Computed values

SevenNet-l3i5 (machine-learned potential) run on Cd₂Sn₂Hg₄Te₇S [#139] finished: bulk modulus B0 = 46 GPa
PET-OMat-S (machine-learned potential) run on WCrP₂ [#156] finished: bulk modulus B0 = 198 GPa
PBE+D3(BJ) run on WMoSSe₃ [#31] finished: bulk modulus B0 = 58 GPa
SevenNet-0+D3(BJ) (machine-learned potential) run on BiSbSe₂Te [#12] finished: bulk modulus B0 = 44 GPa [expt.: BiSbSe2Te (alloy, R-3m): bulk modulus 46.5 GPa (high-pressure X-ray diffraction)]